Compound, Symmetry, Case, Theory, Remark, Calculated band gap [eV], experimental value
Ag3GaP2O8, C2/m, -, MGGAC, -, 2.07, -
Ta3Pb, P4/mmm, -, HISS, -, 0.00, "Ta3Pb (Pm-3n): band gap 0 eV (a metal, no gap)"
Mg2FeH6, Fm-3m, P = 20 GPa, B3LYP, -, 4.76, -
Nb5Hf, C2/m, "-1.5% uniaxial strain along [100], other dimensions held", r²SCAN, -, 0.00, -
Ga4N2AsSb, P3m1, -, HSE, -, 0.00, -
BaNi4O8, R-3m, -, r2SCAN-L, -, 0.00, -
zinc-blende BP, -, -, DD-PBE0, -, 1.83, "band gap 2.1 eV (zincblende, 300 K)"
Na2SrSnTe4, I-42m, -, HSE, -, 1.16, -
CsLiCl2, P4/nmm, -, rSCAN, -, 5.72, -
CuAgBi, P63mc, -, vdW-DF3-opt2, -, 0.00, -
PdCuS2, Pmna, lattice fixed to that of PtCuS2, DFT-LDA, -, 0.00, -
MgSnTe2, R-3m, -, HSE, doubtful, 0.28, -
InAlN2, Cm, -, AM05, -, 1.34, "Al0.5In0.5N (alloy, wurtzite, P63mc): optical gap 2.56 eV (film, sputtered on sapphire, degenerate n-type 10^20-10^21 cm-3, Burstein-Moss shifted)"
HfTaCSb, P-6m2, -, GGA-PBEsol, -, 0.00, -
Mg3BN3, P63/mmc, "+1% (11-20) biaxial strain, out-of-plane dimension fixed", r2SCAN+rVV10, -, 1.80, -
MgRh3B, Amm2, -, HISS, -, 0.00, -
Si3GeSn2, I-4m2, +3% biaxial strain in the (001) plane, HSE, -, 0.41, -
AgAlO2, P63/mmc, "+2% (0001) biaxial strain, out-of-plane dimension fixed", GGA-PBEsol, -, 1.52, unstrained AgAlO2 (Pna21): band gap 2.8 eV (powder)
TaHfV2N4, Pmm2, -, HSE12s, -, 0.00, -
CuPt-ordered InAlP2, R3m, "-3% biaxial strain in the (0001) plane, other dimensions held", DSH, -, 1.83, "Al0.5In0.5P (alloy, F-43m): smallest direct gap 2.69 eV (film, 5 K)"
BaB2SiS6, P1, -, evGW0@r2SCAN, -, 4.34, -
Rh2NiCu4, I4/mmm, -, PBEsol+DMFT, -, 0.00, -
Cu4SiGeS6, Cm, -, B1WC, doubtful, 0.79, -
VB4, C2/m, -, HSE, -, 0.00, -
Ag2Ni2AsP, P4mm, -, DFT-LDA, -, 0.00, -
CdHe2TiF6, Fm-3m, -, DSH, -, 10.94, -
LiLa2C3O9F, P-6m2, -, HSE, -, 5.90, -
MgCd2HgS4, I-42m, "+1% (001) biaxial strain, out-of-plane dimension fixed", GGA-PBEsol, -, 1.06, -
HfMoS3Te, P3m1, P = 0.5 GPa, r²SCAN, -, 0.00, -
Na2WO4, I-42m, -, r2SCAN0+SOC, -, 7.40, -
HfIr2Ga, Fmmm, -, r²SCAN, -, 0.00, -
Ti4N, Cmmm, -, DFT-LDA, -, 0.00, -